Q: What does revTPSS give for Cd3Zn3S4Se2 (#156)?
A: The calculated band gap is 1.25 eV.

Task: estimate the HSE06@PBE result for the (100) orthorhombic ZnSb surface (#61) (9.4 Å thick).
Answer: calculated smallest direct gap 1.415 eV

Q: What does LDA give for Cd2SnO4 (#55)?
A: The volume is 12.4 Å³/atom.
In the lab, it shows a volume of 12.51 Å³/atom (diffraction).

Task: estimate the PET-OMat-S (machine-learned potential) result for the (010) FeNiGe2 surface (#31) (5.5 Å thick).
Answer: surface energy 1.76 J/m2

Q: What does LDA give for Hf3SSe5 (#156)?
A: The calculated gap between filled and empty levels is 0.182 eV.

Q: What does r²SCAN give for Pt(Co) (site 3 of 3) in Co3NiB2 (#65) (16.7% Pt substitution)?
A: The density of states within about 0.4 eV of the Fermi level is 0.672 states/eV per atom, the spin polarisation near the Fermi level is -52.82 %, the net spin moment of the cell is 7.182 μB and the largest spin moment on one atom is 1.516 μB.

Task: estimate the RPBE result for CrMoB4 (#71).
Answer: density of states within about 0.4 eV of the Fermi level 0.502 states/eV per atom, spin polarisation near the Fermi level 28.23 % and largest spin moment on one atom 1.650 μB

Task: estimate the r²SCAN result for PdNiGe (#31).
Answer: calculated band gap 0.00 eV

Q: What does rVV10 give for a (100) film of InSb (about 12 Å thick, with N for the outermost Sb)?
A: The mean distance to the nearest neighbour is 2.480 Å, the height between the outermost atoms is 8.129 Å and the distance from a replaced site to the nearest atom of the rest of the film is 2.058 Å.

Q: What does PET-OMAD-S (machine-learned potential) give for Ti2W3 (#12)?
A: The shear modulus (Hill average) is 60.13 GPa, the Young's modulus (Hill average) is 164.3 GPa, the Poisson's ratio (Hill average) is 0.366, the longitudinal speed of sound in a polycrystal is 4.547 km/s, the transverse speed of sound in a polycrystal is 2.091 km/s and the elastic Debye temperature is 280.5 K.

Q: What does GGA-PBEsol give for Sn2Ge3Si3 (#156)?
A: The energy of formation is 0.09 eV/atom.

Task: estimate the HSE06@PBE result for MgZn3Ge4O12 (#5).
Answer: calculated band gap 4.09 eV

Task: estimate the PBE+D3(BJ) result for a 2D form of WSTe (#160) (number of layers: 2) (remark: doubtful).
Answer: electron affinity 3.01 eV

Task: estimate the PET-MAD-S 1.6 (machine-learned potential) result for W2Si3Ge (#38).
Answer: shear modulus (Hill average) 163.0 GPa, Young's modulus (Hill average) 381.6 GPa, Poisson's ratio (Hill average) 0.171, longitudinal speed of sound in a polycrystal 6.237 km/s, transverse speed of sound in a polycrystal 3.930 km/s and elastic Debye temperature 537.5 K

Q: What does PET-OMat-S (machine-learned potential) give for TaMoCN (#156)?
A: The energy of formation is -0.43 eV/atom.

Q: What does optB88-vdW give for Br(Te) (next to 6 Ge) in Ge2SbAuTe5 (#156) (substitution level 1/20)?
A: The density of states within about 0.4 eV of the Fermi level is 0.378 states/eV per atom.